DFT results

PbSb2Te4 [R-3m] by Boltzmann equation in r2SCAN+rVV10 -> coherence fraction κC/(κP + κC) at room temperature from r2SCAN BTE calculations 18.00 %, max/min LTC anisotropy at room temperature (DFT-r2SCAN + BTE) 2.34, lattice thermal conductivity along the least conductive direction at room temperature (BTE, r2SCAN) 0.56 W m-1 K-1, average relative linewidth ⟨Γ/ω⟩ at room temperature from the r2SCAN phonon Boltzmann equation 3.90 %, orientation-averaged phonon thermal conductivity at room temperature from r²SCAN Boltzmann transport calculations 1.06 W m-1 K-1
La4O4TeS2 [Amm2] by Boltzmann equation in r2SCAN -> coherence fraction κC/(κP + κC) at room temperature from r2SCAN BTE calculations 3.43 %, max/min LTC anisotropy at room temperature (DFT-r2SCAN + BTE) 2.14, lattice thermal conductivity along the least conductive direction at room temperature (BTE, r2SCAN) 3.11 W m-1 K-1, mean phonon Γ/ω (r2SCAN, 300 K) 1.9 %, r2SCAN direction-averaged lattice thermal conductivity κL at room temperature 5.36 W m-1 K-1
PrGaTe2 [P2_1/m] by Boltzmann equation in r2SCAN+rVV10 -> coherence fraction κC/(κP + κC) at room temperature from r2SCAN BTE calculations 14.57 %, max/min LTC anisotropy at room temperature (DFT-r2SCAN + BTE) 1.17, lattice thermal conductivity along the least conductive direction at room temperature (BTE, r2SCAN) 1.04 W m-1 K-1, average relative linewidth ⟨Γ/ω⟩ at room temperature from the r2SCAN phonon Boltzmann equation 7.17 %, isotropically averaged lattice contribution to the thermal conductivity at room temperature (vdW-corrected r2SCAN) 1.14 W m-1 K-1
Cu2GaBS4 [I-4] by Boltzmann equation in r2SCAN+rVV10 -> coherence fraction κC/(κP + κC) at room temperature from r2SCAN BTE calculations 1.50 %, max/min LTC anisotropy at room temperature (DFT-r2SCAN + BTE) 1.05, lattice thermal conductivity along the least conductive direction at room temperature (BTE, r2SCAN) 7.53 W m-1 K-1, average relative linewidth ⟨Γ/ω⟩ at room temperature from the r2SCAN phonon Boltzmann equation 1.76 %, orientation-averaged phonon thermal conductivity at room temperature from r²SCAN Boltzmann transport calculations 7.66 W m-1 K-1
sanbornite (BaSi2O5) by Boltzmann equation in r2SCAN -> coherence fraction κC/(κP + κC) at room temperature from r2SCAN BTE calculations 13.52 %, max/min LTC anisotropy at room temperature (DFT-r2SCAN + BTE) 1.92, lattice thermal conductivity along the least conductive direction at room temperature (BTE, r2SCAN) 1.54 W m-1 K-1, average relative linewidth ⟨Γ/ω⟩ at room temperature from the r2SCAN phonon Boltzmann equation 2.79 %, r2SCAN direction-averaged lattice thermal conductivity κL at room temperature 2.43 W m-1 K-1
Ca3Ga2Sn2SiO12 [I4_1/acd] by Boltzmann equation in r2SCAN -> coherence fraction κC/(κP + κC) at room temperature from r2SCAN BTE calculations 12.04 %, max/min LTC anisotropy at room temperature (DFT-r2SCAN + BTE) 1.32, lattice thermal conductivity along the least conductive direction at room temperature (BTE, r2SCAN) 5.43 W m-1 K-1, average relative linewidth ⟨Γ/ω⟩ at room temperature from the r2SCAN phonon Boltzmann equation 1.23 %, r2SCAN direction-averaged lattice thermal conductivity κL at room temperature 6.02 W m-1 K-1
MgHgSn2P4 [I-4] by Boltzmann equation in r2SCAN+rVV10 -> coherence fraction κC/(κP + κC) at room temperature from r2SCAN BTE calculations 1.34 %, max/min LTC anisotropy at room temperature (DFT-r2SCAN + BTE) 1.25, lattice thermal conductivity along the least conductive direction at room temperature (BTE, r2SCAN) 3.84 W m-1 K-1, average relative linewidth ⟨Γ/ω⟩ at room temperature from the r2SCAN phonon Boltzmann equation 0.91 %, isotropically averaged lattice contribution to the thermal conductivity at room temperature (vdW-corrected r2SCAN) 4.48 W m-1 K-1
MgZn2S3 [Cmc2_1] by Boltzmann equation in r2SCAN -> coherence fraction κC/(κP + κC) at room temperature from r2SCAN BTE calculations 0.90 %, max/min LTC anisotropy at room temperature (DFT-r2SCAN + BTE) 1.16, lattice thermal conductivity along the least conductive direction at room temperature (BTE, r2SCAN) 14.42 W m-1 K-1, average relative linewidth ⟨Γ/ω⟩ at room temperature from the r2SCAN phonon Boltzmann equation 1.33 %, orientation-averaged phonon thermal conductivity at room temperature from r²SCAN Boltzmann transport calculations 15.57 W m-1 K-1, r2SCAN orientationally averaged lattice thermal conductivity κ_lat for 20 nm grains at room temperature 2.82 W m-1 K-1
Sc2TiO5 [Cmc21] by Boltzmann equation in r2SCAN -> coherence fraction κC/(κP + κC) at room temperature from r2SCAN BTE calculations 7.08 %, max/min LTC anisotropy at room temperature (DFT-r2SCAN + BTE) 1.24, lattice thermal conductivity along the least conductive direction at room temperature (BTE, r2SCAN) 7.75 W m-1 K-1, mean phonon Γ/ω (r2SCAN, 300 K) 2.3 %, orientation-averaged phonon thermal conductivity at room temperature from r²SCAN Boltzmann transport calculations 8.94 W m-1 K-1
MgGa2SiN4 [I-42m] by Boltzmann equation in r2SCAN -> coherence fraction κC/(κP + κC) at room temperature from r2SCAN BTE calculations 0.16 %, max/min LTC anisotropy at room temperature (DFT-r2SCAN + BTE) 1.10, lattice thermal conductivity along the least conductive direction at room temperature (BTE, r2SCAN) 80.96 W m-1 K-1, average relative linewidth ⟨Γ/ω⟩ at room temperature from the r2SCAN phonon Boltzmann equation 0.37 %, orientation-averaged phonon thermal conductivity at room temperature from r²SCAN Boltzmann transport calculations 86.31 W m-1 K-1, r2SCAN orientationally averaged lattice thermal conductivity κ_lat for 20 nm grains at room temperature 11.36 W m-1 K-1
cubic spinel ZnIn2O4 by Boltzmann equation in r2SCAN -> coherence fraction κC/(κP + κC) at room temperature from r2SCAN BTE calculations 2.38 %, max/min LTC anisotropy at room temperature (DFT-r2SCAN + BTE) 1.00, lattice thermal conductivity along the least conductive direction at room temperature (BTE, r2SCAN) 18.20 W m-1 K-1, mean phonon Γ/ω (r2SCAN, 300 K) 1.5 %, r2SCAN direction-averaged lattice thermal conductivity κL at room temperature 18.2 W m-1 K-1
MgSiAsP [I2_12_12_1] by Boltzmann equation in r2SCAN -> coherence fraction κC/(κP + κC) at room temperature from r2SCAN BTE calculations 0.62 %, κph anisotropy (most conductive over least conductive direction) at room temperature in r2SCAN 1.16, lattice thermal conductivity along the least conductive direction at room temperature (r2SCAN) 16.45 W m-1 K-1, mean phonon Γ/ω (r2SCAN, 300 K) 0.6 %, orientation-averaged phonon thermal conductivity at room temperature from r²SCAN Boltzmann transport calculations 17.66 W m-1 K-1
Li3AgS2 [Ibam] by Boltzmann equation in r2SCAN+rVV10 -> coherence fraction κC/(κP + κC) at room temperature from r2SCAN BTE calculations 9.83 %, max/min LTC anisotropy at room temperature (DFT-r2SCAN + BTE) 1.62, lattice thermal conductivity along the least conductive direction at room temperature (BTE, r2SCAN) 2.17 W m-1 K-1, average relative linewidth ⟨Γ/ω⟩ at room temperature from the r2SCAN phonon Boltzmann equation 3.46 %, isotropically averaged lattice contribution to the thermal conductivity at room temperature (vdW-corrected r2SCAN) 2.76 W m-1 K-1
B20 RuSi by Boltzmann equation in r2SCAN -> coherence fraction κC/(κP + κC) at room temperature from r2SCAN BTE calculations 1.00 %, max/min LTC anisotropy at room temperature (DFT-r2SCAN + BTE) 1.00, lattice thermal conductivity along the least conductive direction at room temperature (BTE, r2SCAN) 16.02 W m-1 K-1, mean phonon Γ/ω (r2SCAN, 300 K) 0.7 %, orientation-averaged phonon thermal conductivity at room temperature from r²SCAN Boltzmann transport calculations 16.02 W m-1 K-1
alpha-cristobalite GeO2 [P41212] by Boltzmann equation in r2SCAN -> coherence fraction κC/(κP + κC) at room temperature from r2SCAN BTE calculations 5.83 %, max/min LTC anisotropy at room temperature (DFT-r2SCAN + BTE) 1.66, lattice thermal conductivity along the least conductive direction at room temperature (BTE, r2SCAN) 5.32 W m-1 K-1, average relative linewidth ⟨Γ/ω⟩ at room temperature from the r2SCAN phonon Boltzmann equation 1.99 %, orientation-averaged phonon thermal conductivity at room temperature from r²SCAN Boltzmann transport calculations 6.48 W m-1 K-1, r2SCAN orientationally averaged lattice thermal conductivity κ_lat for 20 nm grains at room temperature 3.35 W m-1 K-1; vs experiment: GeO2 (P42/mnm): thermal conductivity 52.9 W/(m K) (film, 1100 nm, along c, 300 K, time-domain thermoreflectance)
MgHgS2 [P-4m2] by Boltzmann equation in r2SCAN -> coherence fraction κC/(κP + κC) at room temperature from r2SCAN BTE calculations 4.00 %, max/min LTC anisotropy at room temperature (DFT-r2SCAN + BTE) 2.25, lattice thermal conductivity along the least conductive direction at room temperature (BTE, r2SCAN) 1.35 W m-1 K-1, average relative linewidth ⟨Γ/ω⟩ at room temperature from the r2SCAN phonon Boltzmann equation 4.10 %, r2SCAN direction-averaged lattice thermal conductivity κL at room temperature 2.5 W m-1 K-1